Q: What does MACE-MPA-0 (machine-learned potential) give for orthorhombic Co$_7$Rh (Amm2)?
A: The shear modulus (Hill average) is 94.63 GPa, the Young's modulus (Hill average) is 246.3 GPa, the Poisson's ratio (Hill average) is 0.301, the longitudinal speed of sound in a polycrystal is 5.965 km/s, the transverse speed of sound in a polycrystal is 3.180 km/s and the elastic Debye temperature is 469.5 K.

Task: estimate the SevenNet-0 (machine-learned potential) result for orthorhombic RuTaO$_4$ (Cmmm).
Answer: shear modulus (Hill average) 65.59 GPa and Young's modulus (Hill average) 180.2 GPa

Q: What does GFN1-xTB (tight binding) give for GeSi4C5 (R3m)?
A: The shear modulus (Hill average) is 131.6 GPa, the Young's modulus (Hill average) is 322.8 GPa, the elastic constant C11 is 396.5 GPa, the elastic constant C12 is 110.7 GPa and the elastic constant C13 is 84.03 GPa.

Q: What does SevenNet-l3i5 (machine-learned potential) give for FeBiCl (Pmn21)?
A: The shear modulus (Hill average) is 13.43 GPa and the Young's modulus (Hill average) is 36.41 GPa.

Task: estimate the DFT-PBEsol result for rhombohedral RbYF$_4$ (R-3m).
Answer: shear modulus (Hill average) 27.01 GPa, Young's modulus (Hill average) 69.57 GPa, elastic constant C11 98.89 GPa, elastic constant C12 48.51 GPa and elastic constant C13 31.23 GPa

Task: estimate the DFT-PBE result for cubic rubidium auride (Pm-3m).
Answer: shear modulus (Hill average) 7.47 GPa, Young's modulus (Hill average) 18.04 GPa, elastic constant C11 16.76 GPa, elastic constant C12 7.04 GPa and elastic constant C44 9.97 GPa

Q: What does DFT-PBEsol give for Li7BiO6 (R3) (on the lattice of Li7NbO6)?
A: The shear modulus (Hill average) is 55.64 GPa, the Young's modulus (Hill average) is 143.4 GPa, the elastic constant C11 is 174.1 GPa, the elastic constant C12 is 77.25 GPa and the elastic constant C13 is 82.73 GPa.

Task: estimate the MACE-MPA-0 (machine-learned potential) result for NbWSi4 (Cmmm).
Answer: shear modulus (Hill average) 164.0 GPa, Young's modulus (Hill average) 403.2 GPa, Poisson's ratio (Hill average) 0.229, longitudinal speed of sound in a polycrystal 7.761 km/s, transverse speed of sound in a polycrystal 4.600 km/s and elastic Debye temperature 630.9 K

In experiments on PbS (Fm-3m), the shear modulus is 33 GPa (cubic, 293 K, polycrystal average from single-crystal data), the Young's modulus is 84 GPa (cubic, polycrystal, 293 K, isotropic average from single-crystal data), the Poisson's ratio is 0.27 (295 K, Voigt-Reuss-Hill average of measured elastic constants), the longitudinal speed of sound is 3.77 km/s (galena) and the transverse speed of sound is 1900 m/s (300 K, ultrasonic pulse-echo).
Q: What does PET-MAD-S 1.6 (machine-learned potential) give for galena (lead sulfide) (Fm-3m) (starting from the Pmmn structure)?
A: The shear modulus (Hill average) is 27.50 GPa, the Young's modulus (Hill average) is 70.96 GPa, the energy relative to the rocksalt structure is -0.08 meV/atom, the Poisson's ratio (Hill average) is 0.290, the longitudinal speed of sound in a polycrystal is 3.542 km/s and the transverse speed of sound in a polycrystal is 1.926 km/s.

Q: What does MACE-MPA-0 (machine-learned potential) give for orthorhombic TaMoIr$_3$Co$_3$ (Amm2)?
A: The shear modulus (Hill average) is 132.5 GPa and the Young's modulus (Hill average) is 344.8 GPa.

Q: What does MACE-MPA-0 (machine-learned potential) give for rhombohedral Ni$_8$GeSi$_7$ (R3)?
A: The shear modulus (Hill average) is 60.86 GPa, the Young's modulus (Hill average) is 164.2 GPa, the elastic constant C11 is 271.6 GPa, the elastic constant C12 is 139.1 GPa, the elastic constant C13 is 140.6 GPa and the elastic constant C33 is 253.4 GPa.

Q: What does SevenNet-0 (machine-learned potential) give for rock-salt yttrium arsenide?
A: The shear modulus (Hill average) is 34.55 GPa, the Young's modulus (Hill average) is 89.46 GPa, the elastic constant C11 is 144.2 GPa, the elastic constant C12 is 36.79 GPa, the elastic constant C44 is 25.52 GPa and the Poisson's ratio (Hill average) is 0.295.

As measured, Ti (P63/mmc) has a shear modulus of 44.8 GPa (polycrystal, annealed), a Young's modulus of 115.7 GPa (293 K) and a Poisson's ratio of 0.32 (298 K).
Task: estimate the GFN1-xTB (tight binding) result for face-centered cubic titanium.
Answer: shear modulus (Hill average) 60.69 GPa, Young's modulus (Hill average) 160.7 GPa, elastic constant C11 220.2 GPa, elastic constant C12 117.5 GPa, elastic constant C44 67.84 GPa and Poisson's ratio (Hill average) 0.324

Task: estimate the DFT-PBEsol result for tetragonal In$_2$PAs (P-4m2).
Answer: shear modulus (Hill average) 28.69 GPa, Young's modulus (Hill average) 74.16 GPa, elastic constant C11 104.3 GPa, elastic constant C12 28.41 GPa, elastic constant C13 46.83 GPa and elastic constant C33 83.93 GPa

Task: estimate the PET-OMat-S (machine-learned potential) result for Hf3V2CN4 (R-3m).
Answer: shear modulus (Hill average) 136.8 GPa, Young's modulus (Hill average) 344.9 GPa, elastic constant C11 420.2 GPa, elastic constant C12 151.8 GPa, elastic constant C13 150.0 GPa and elastic constant C33 417.6 GPa

Task: estimate the SevenNet-l3i5 (machine-learned potential) result for tetragonal Sr$_2$SnPbO$_6$ (P4/mmm).
Answer: shear modulus (Hill average) 52.51 GPa, Young's modulus (Hill average) 137.4 GPa, elastic constant C11 233.8 GPa, elastic constant C12 62.01 GPa, elastic constant C13 61.88 GPa and elastic constant C33 234.5 GPa

Q: What does SevenNet-l3i5 (machine-learned potential) give for monoclinic Pd$_2$Ni$_2$SiGe$_3$ (Pm)?
A: The shear modulus (Hill average) is 26.96 GPa and the Young's modulus (Hill average) is 75.75 GPa.

Task: estimate the MACE-MPA-0 (machine-learned potential) result for Sn3SSe2 (P-3m1) (on the lattice of Pb3SSe2).
Answer: shear modulus (Hill average) 19.33 GPa, Young's modulus (Hill average) 48.56 GPa, elastic constant C11 56.70 GPa, elastic constant C12 18.57 GPa, elastic constant C13 23.74 GPa and elastic constant C33 53.05 GPa

Measurements on Ni (Fm-3m) find a shear modulus of 77 GPa, a Young's modulus of 207 GPa (bulk), a C11 of 245 GPa (fcc), a C12 of 147.3 GPa (cubic, single crystal, 298 K), a C44 of 124.2 GPa (single crystal, 298 K) and a Poisson's ratio of 0.31 (293 K).
Q: What does CHGNet 0.3.0 (machine-learned potential) give for face-centered cubic nickel?
A: The shear modulus (Hill average) is 68.71 GPa, the Young's modulus (Hill average) is 186.4 GPa, the elastic constant C11 is 268.6 GPa, the elastic constant C12 is 189.8 GPa, the elastic constant C44 is 99.70 GPa and the Poisson's ratio (Hill average) is 0.356.

As measured, CdTe (F-43m) has a shear modulus of 14.2 GPa, a Young's modulus of 37.3 GPa, a C11 of 53.8 GPa (single crystal, 300 K), a C12 of 36.9 GPa (300 K) and a C44 of 19.9 GPa (cubic, single crystal).
Task: estimate the DFT-r2SCAN result for zinc-blende CdTe (F-43m).
Answer: shear modulus (Hill average) 14.07 GPa, Young's modulus (Hill average) 37.82 GPa, elastic constant C11 51.66 GPa, elastic constant C12 34.62 GPa and elastic constant C44 19.70 GPa

Q: What does MACE-MPA-0 (machine-learned potential) give for hexagonal lanthanum arsenide (P6$_3$/mmc) (initial structure: NiAs type)?
A: The shear modulus (Hill average) is 35.20 GPa, the Young's modulus (Hill average) is 89.17 GPa and the energy relative to the rocksalt structure is 198.2 meV/atom.

Task: estimate the DFT-PBEsol result for trigonal GaAl$_2$As$_2$Sb (P3m1).
Answer: shear modulus (Hill average) 34.78 GPa, Young's modulus (Hill average) 88.03 GPa, elastic constant C11 113.3 GPa, elastic constant C12 38.82 GPa, elastic constant C13 32.92 GPa and elastic constant C33 127.4 GPa

Task: estimate the PET-MAD-S 1.6 (machine-learned potential) result for monoclinic VHfSi$_2$ (P2$_1$/m).
Answer: shear modulus (Hill average) 103.3 GPa and Young's modulus (Hill average) 254.9 GPa

Q: What does r2SCAN+rVV10 give for hexagonal ScIn$_2$AlO$_6$ (P-6m2)?
A: The shear modulus (Hill average) is 76.42 GPa, the Young's modulus (Hill average) is 202.2 GPa, the elastic constant C11 is 290.9 GPa, the elastic constant C12 is 171.9 GPa and the elastic constant C13 is 122.9 GPa.

Q: What does MACE-MPA-0 (machine-learned potential) give for hexagonal tungsten diarsenide (P6$_3$/mmc)?
A: The shear modulus (Hill average) is 33.99 GPa, the Young's modulus (Hill average) is 93.05 GPa, the elastic constant C11 is 173.4 GPa, the elastic constant C12 is 43.06 GPa, the elastic constant C13 is 105.9 GPa and the elastic constant C33 is 300.4 GPa.

Task: estimate the MACE-MPA-0 (machine-learned potential) result for rhombohedral In$_4$GaAs$_5$ (R3m).
Answer: shear modulus (Hill average) 21.58 GPa, Young's modulus (Hill average) 56.96 GPa, elastic constant C11 87.51 GPa, elastic constant C12 37.89 GPa, elastic constant C13 31.66 GPa and elastic constant C33 96.90 GPa

Q: What does EAM (force field) give for monoclinic Fe$_7$Co$_5$Ni$_2$ (P2/m)?
A: The shear modulus (Hill average) is 60.33 GPa, the Young's modulus (Hill average) is 161.8 GPa, the Poisson's ratio (Hill average) is 0.341, the longitudinal speed of sound in a polycrystal is 5.477 km/s, the transverse speed of sound in a polycrystal is 2.689 km/s and the elastic Debye temperature is 399.3 K.

Q: What does DFT-PBE give for trigonal GaAlNP (P3m1)?
A: The shear modulus (Hill average) is 61.36 GPa, the Young's modulus (Hill average) is 154.9 GPa, the elastic constant C11 is 190.7 GPa, the elastic constant C12 is 69.86 GPa, the elastic constant C13 is 56.06 GPa and the elastic constant C33 is 234.9 GPa.

Q: What does PET-OMat-S (machine-learned potential) give for Ti3Fe6Sn2C (P-3m1)?
A: The shear modulus (Hill average) is 67.41 GPa, the Young's modulus (Hill average) is 177.5 GPa, the elastic constant C11 is 238.9 GPa, the elastic constant C12 is 113.9 GPa, the elastic constant C13 is 107.8 GPa and the elastic constant C33 is 328.8 GPa.

Task: estimate the PET-OMat-S (machine-learned potential) result for tetragonal CdHgS$_2$ (P-4m2).
Answer: shear modulus (Hill average) 17.11 GPa, Young's modulus (Hill average) 46.16 GPa, elastic constant C11 79.95 GPa, elastic constant C12 28.44 GPa, elastic constant C13 44.59 GPa and elastic constant C33 63.36 GPa

Task: estimate the SevenNet-l3i5 (machine-learned potential) result for monoclinic CSi$_2$O$_6$ (C2).
Answer: shear modulus (Hill average) 60.58 GPa, Young's modulus (Hill average) 142.1 GPa, Poisson's ratio (Hill average) 0.173, longitudinal speed of sound in a polycrystal 7.378 km/s, transverse speed of sound in a polycrystal 4.640 km/s and elastic Debye temperature 688.7 K

In the lab, ZnS (P63mc) shows a shear modulus of 33.3 GPa (single crystal), a Young's modulus of 87.3 GPa (single crystal), a C11 of 122 GPa (single crystal, ultrasonic), a C12 of 59 GPa (single crystal, ultrasonic) and a C13 of 46 GPa (single crystal, ultrasonic).
Q: What does DFT-PBEsol give for wurtzite zinc sulfide (P6$_3$mc)?
A: The shear modulus (Hill average) is 33.70 GPa, the Young's modulus (Hill average) is 88.41 GPa, the elastic constant C11 is 125.4 GPa, the elastic constant C12 is 59.46 GPa and the elastic constant C13 is 46.36 GPa.